Calculated properties

PBEsol run on Cs₃Ag₂Cl₂Br₃ (I4/mmm), -2% [110] uniaxial strain finished: calculated VBM–CBM gap = 2.1 eV
HSE06 run on alpha-Sn, (001)-plane biaxial strain: +4.5%, cell clamped out of plane (remark: doubtful) finished: calculated lowest direct bandgap = 0.328 eV [lab value: unstrained Sn (Fd-3m): band gap = 0 eV (at an unstated temperature)]
HSE06 run on SiO₂ (Pnma) finished: enthalpy of formation = -2.7 eV/atom [lab value: SiO2 (phase not stated): formation enthalpy = -910.9 kJ/mol, or -3.147 eV/atom (298.15 K, solid)]
HSE06 run on Co (Pm-3n) (remark: doubtful: the run may have ended in a false, metastable or unconverged electronic or spin state; without LO-TO splitting) finished: highest phonon wavenumber at q = 0 (without LO–TO splitting) = 388 cm^-1
r2SCAN run on SrS₃ (Aea2) (remark: without LO-TO splitting) finished: highest phonon wavenumber at q = 0 (without LO–TO splitting) = 481 cm^-1
HSE06 run on Y₅ScN₆ (C2/m) finished: calculated VBM–CBM gap = 1.1 eV
PBEsol run on MgSeO₄ (Cmcm) (remark: without LO-TO splitting) finished: highest phonon wavenumber at q = 0 (without LO–TO splitting) = 941 cm^-1
PBEsol run on Hf₂TaAlC₄ (Pmmm) finished: enthalpy of formation = -0.5 eV/atom
TPSSh run on Cd₃SeTe₂ (Pmm2) finished: calculated VBM–CBM gap = 1.2 eV
PET-OMAD-S+D3(BJ) (machine-learned potential) run on Li₂AgAuSnS₄ (I222) (remark: doubtful: it relaxed to a cell whose proportions differ from the given one's by over 8%; without LO-TO splitting) finished: highest phonon wavenumber at q = 0 (without LO–TO splitting) = 442 cm^-1
LDA (VWN) run on Cs₂SiH₆ (Fm-3m) finished: calculated VBM–CBM gap = 2.0 eV
N12 run on CsRbPdH₄ (Pmmm) finished: wavenumber of the lowest-lying optical phonon at the Brillouin zone centre (negative if imaginary) = 38.96 cm^-1, average ε∞ = 2.992, long-wavelength refractive index n∞ averaged over polarisation directions = 1.730
HSE06 run on B19 TiAu (Pmma), -1% biaxial strain in the (100) plane finished: calculated VBM–CBM gap = 0.0 eV
PBEsol run on K₂TeBr₄I₂ (I4/m), (001) in-plane biaxial strain of -1.5% finished: calculated lowest direct bandgap = 2.097 eV
BEEF-vdW run on Li2ReBr4Cl2 (P-1) (remark: not the ground state) finished: max. atomic spin moment ms = 2.348 Bohr magnetons
rVV10 run on CsTcF₆ (Fm-3m) finished: enthalpy of formation = -2.4 eV/atom